## Mg7S5Se2 [R-3m]
HSE06 hybrid DFT results
remark: doubtful: it includes the strain energy of another functional's geometry
E_form: -1.5 eV/atom

## C30H20 [P-1]
DFT-LDA results
average volume per atom: 9 Å³/atom

## L10 PtFe [P4/mmm]
DFT (PBEsol) results
remark: not the ground state
average volume per atom: 13 Å³/atom
observed: volume = 13.80 Å³/atom (diffraction)

## MgCo2Pb [P4/mmm]
mBEEF results
DOS within ~0.2 eV of EF: 0.519 states/eV per atom
Fermi-surface average of vF: 2.488 10⁵ m/s